Within HSE06 hybrid DFT, β-uranium disilicide (No. 191) (+2% biaxial strain in the (10-10) plane) is found to have an average volume per atom of 19 Å3/atom. As measured, unstrained USi2 (P6/mmm) has a volume of 20.08 Å³/atom (diffraction). TiMnCo4 (F-43m) (+1.5% biaxial strain in the (001) plane) was studied in DFT (PBEsol), where its net magnetization equals 1.3 Bohr magnetons per atom. TiAu2Ga (P4/mmm) was studied in SevenNet-l3i5 (machine-learned potential) (remark: doubtful: it relaxed to a cell whose proportions differ from the given one's by over 8%), where its elastic modulus C11 equals 106.2 GPa, its elastic modulus C12 equals 99.69 GPa, its elastic modulus C13 equals 70.61 GPa, its elastic modulus C33 equals 76.17 GPa and its elastic modulus C44 equals -9.84 GPa. Within PET-OMAD-S (machine-learned potential), Al₆N₅As (No. 146) is found to have an average volume per atom of 12 Å3/atom. HfPdAgAl (No. 216) was studied in MACE-MPA-0 (machine-learned potential), where its average volume per atom equals 17 Å3/atom. SiSe₂ (silicon(IV) selenide) (No. 164) (-2% uniaxial strain along [11-20]) was studied in HSE06+D3, where its calculated smallest direct gap equals 1.903 eV, its strain-induced change in total energy equals 4.589 meV/atom and its longitudinal stress in uniaxial tension (+) or compression (−) equals -3.520 GPa. Sr3Rh7Cu2 (R-3m) was studied in PET-OMat-S (machine-learned potential), where its arithmetic mean of the Voigt and Reuss shear moduli equals 42.33 GPa, its Young's modulus E in the Hill approximation equals 112.8 GPa, its elastic modulus C11 equals 169.2 GPa, its elastic modulus C12 equals 90.58 GPa, its elastic modulus C13 equals 77.19 GPa and its elastic modulus C33 equals 181.4 GPa. Within r2SCAN meta-GGA, Hf₈Ru₃Zn (No. 123) is found to have an average volume per atom of 19 Å3/atom. Within r2SCAN meta-GGA, LaOs4As12 (Im-3) (at 3 GPa) is found to have an a of 8.522 Å, a D_calc of 9.652 g cm⁻³, a mean nearest-neighbor separation of 2.494 Å, a d_min(La–first shell) of 3.238 Å, a largest La–ligand distance in the first coordination shell of 3.238 Å and a ΔV/V0 of -1.946 %. Experiment gives LaOs4As12 (Im-3) at ambient pressure a = 8.544 Å. Within HSE06 hybrid DFT, Ni₅GaP (No. 123) is found to have an average volume per atom of 11 Å3/atom. NaSbSe2 (C2/c) was studied in MACE-MPA-0 (machine-learned potential), where its compression modulus equals 19 GPa. Within r2SCAN meta-GGA, SnCdTeSe (No. 123) (at 2 GPa) is found to have a ΔV/V0 of -3.424 %. Within DFT (PBEsol), K₃NiO₂ (No. 136) (-3% biaxial strain in the (110) plane, other dimensions held) (remark: doubtful: the average over energy may be far from the value at the Fermi level itself, and can even change the other way) is found to have a density of electronic states g(E) within roughly 0.4 eV on either side of the Fermi level of 0.470 states/eV per atom. Cs₂SiH₆ (No. 225) (+1% uniaxial strain along [001]) was studied in HSE06 hybrid DFT, where its me* equals 0.43 m_e. Within r2SCAN meta-GGA, MgZrPd₂ (No. 119) is found to have a density of electronic states g(E) within roughly 0.4 eV on either side of the Fermi level of 0.662 states/eV per atom and a ΔE vs. P4/mmm order of 22.09 meV/atom. ScCo₃B₂ (No. 191) (+1.5% shear strain between [11-20] and [0001]) was studied in PET-OMat-S (machine-learned potential), where its strain-induced change in total energy equals 1.088 meV/atom and its shear stress component equals 2.244 GPa.